Calculated properties

With HSE, we obtain for C10H22CoN4O16P4 [P-1] a highest Co on-site moment magnitude within atom-centered spheres of 2.65 μB.
With HSE, we obtain for K2CeReO6 [P4mm] a highest Re on-site moment magnitude within atom-centered spheres of 0.31 μB.
With HSE, we obtain for Cs₃Mo₂I₉ [P6₃/mmc] a highest Mo on-site moment magnitude within atom-centered spheres of 2.35 μB.
With HSE, we obtain for Cs₂MnAuCl₆ [I4/mmm] a highest Mn on-site moment magnitude within atom-centered spheres of 4.28 μB and a highest Au on-site moment magnitude within atom-centered spheres of 0.39 μB.
With HSE, we obtain for CuSe₆F₂ [P-1] a highest Cu on-site moment magnitude within atom-centered spheres of 0.64 μB.
Calculations on Mn₄FeO₈ [C2/m] with HSE yield a highest Mn on-site moment magnitude within atom-centered spheres of 4.20 μB, a highest Fe on-site moment magnitude within atom-centered spheres of 3.99 μB and a highest O on-site moment magnitude within atom-centered spheres of 0.13 μB.
Calculations on FeBr3 [P1] with HSE yield a highest Fe on-site moment magnitude within atom-centered spheres of 3.86 μB and a highest Br on-site moment magnitude within atom-centered spheres of 0.19 μB. When FeBr3 (R-3) is measured, the ordered moment is 4.9 μB (single crystal, for Fe, 4.8 K, single-crystal neutron diffraction).
With HSE, we obtain for Na3TiF6 [P21/c] a highest Ti on-site moment magnitude within atom-centered spheres of 0.72 μB.